Computed values

compound, symmetry, case, theory, remark, result, observed
MgMnF4, Cmmm, uniaxially strained by +3% along [010], PET-OMat-S (machine-learned potential), -, "ΔE vs. the undeformed cell 4.815 meV per atom; uniaxial stress (+ tensile, − compressive) 3.999 GPa", -
calcium selenate (CaSeO4), P6222, using the CaSO4 cell parameters, DFT (PBEsol), -, average distance from each atom to its closest neighbor 1.744 Å; mean distance d_avg of the 4 nearest atoms from the Se site 1.635 Å, -
boron monophosphide (BP), P63mc, under 10 GPa pressure, DFT-LDA, -, static dielectric constant ε_0 9.4, BP (phase not stated) at ambient pressure: static permittivity 11 (zero frequency)
FeCoB2, Pmn21, -, MACE-MPA-0 (machine-learned potential), -, cell volume per atom 7.7 A^3/atom, -
SiWO4, Cmmm, -, SevenNet-0 (machine-learned potential), -, cell volume per atom 9.9 A^3/atom, -
Ru4CoSiP2, Pbam, -, DFT (PBE), -, lattice parameter along the a axis 5.221 Å; cell parameter along the b axis 10.51 Å; lattice parameter c 3.812 Å, -
ordered Sn0.125Si0.875, P-43m, "+1% equibiaxial strain in (001), other strain components zero", MS2, -, computed minimum direct band gap 0.610 eV, -
Mo2Fe2NiSi4, P3m1, -, MS2, -, density of states within about 0.2 eV of the Fermi energy 0.807 states/eV per atom, -
Ge2Si, P3m1, -, GFN1-xTB (tight binding), -, K_0 74 GPa, -
ordered Sn0.375Si0.625, R3m, -, PET-OMAD-S (machine-learned potential), without LO-TO splitting, highest phonon wavenumber at q = 0 (without LO–TO splitting) 457 cm^-1, -
Ag3Cu2NiSn2, Pmm2, (001) plane strained biaxially by -0.75%, DFT-LDA, -, cell volume per atom 15.4 A^3/atom, -
Li2SrTaNbO7, P4/nmm, -, DFT (PBEsol), -, enthalpy of formation -2.84 eV atom⁻¹, -
Sr2ZrSnO6, I4/m, -, r2SCAN meta-GGA, -, cell volume per atom 13.6 A^3/atom, -
wurtzite MgTe, P63mc, at 6 GPa, PET-MAD-S 1.6 (machine-learned potential), -, cell volume per atom 29.6 A^3/atom, MgTe (P63mc) at ambient pressure: volume 32.42 Å³/atom (diffraction)
InGaNSb, Pmm2, -, SevenNet-0 (machine-learned potential), doubtful: it relaxed to a cell whose proportions differ from the given one's by over 8%, enthalpy of formation 0.09 eV atom⁻¹, -
Ba2TiSnO6, P4/mmm, (001) plane strained biaxially by +2.4%, optB88-vdW, -, "ΔE vs. the undeformed cell 13.89 meV per atom; average in-plane normal stress (+ tensile, − compressive) 6.719 GPa", -